Formula  Space group  System  Functional  Remark  Result  experiment
GaBCO  -  atomically thin sheet  PBE  doubtful  electron affinity (EA) 5.08 eV  -
Heusler MgNi2In  Fm-3m  +1.5% biaxial strain in the (001) plane  PBEsol  -  calculated energy gap 0.00 eV  -
ZrTaNbN3  Imm2, #44  -  r2SCAN  -  formation enthalpy -1.39 eV/atom  -
Cd8STe7  Pmmm  -  PBEsol  -  density 7.215 g/cm3; avg. NN distance r_NN 2.903 Å; length of lattice vector a 4.154 Å; lattice constant b 8.471 Å; lattice parameter c 11.93 Å; mean distance between the cadmium site and the 6 closest atoms 2.973 Å  -
YSc2AlN4  C2, #5  +1.5% isotropic strain within the (100) plane  PET-MAD-S 1.6 (machine-learned potential)  -  volume per atom 11.8 Å^3/atom  -
B2 cobalt monoaluminide  Pm-3m, #221  under an applied pressure of 6 GPa  MS2  -  volume per atom 11.0 Å^3/atom  -
Pd4Al3Si  R3  -  PBE  -  volume per atom 14.6 Å^3/atom  -
strontium thioindate  Cccm, #66  strained +4.5% in shear between [010] and [100]  PW91  -  hole conductivity effective mass (directional harmonic mean) 0.875 mₑ  -
GeCSi2O8  C2, #5  -  PBE  -  formation enthalpy -1.95 eV/atom  -
ordered ZrPCl0.5Br0.5  -  atomically thin sheet  HSE06@PBE  doubtful  ionization potential (IP) 4.16 eV  -
ordered Si0.5Ge0.5  P3m1, #156  -  GFN1-xTB (tight binding)  -  calculated direct band gap 0.270 eV  -
Hf3ZrO8  P-4m2  -1.5% biaxial strain in the (100) plane, other dimensions held  HSE06@PBE  -  calculated energy gap 6.34 eV  -
Sr5V2Mn3O15  P1  -  PBE+U  -  calculated band gap on the k-point mesh, which may exceed the true gap (0 if below 0.1 eV) 1.26 eV  -
WZ indium(III) arsenide  -  -  PBEsol  -  volume per atom 28.8 Å^3/atom  InAs (F-43m): volume = 27.79 Å³/atom (diffraction)
ordered Sc0.75Al0.25N  R-3m, #166  -  PBE  doubtful: it includes the strain energy of another functional's geometry  formation enthalpy -1.72 eV/atom  -
Sr2BiTaO6  Amm2  -2% biaxial strain in the (010) plane  PBEsol  -  volume per atom 16.1 Å^3/atom  -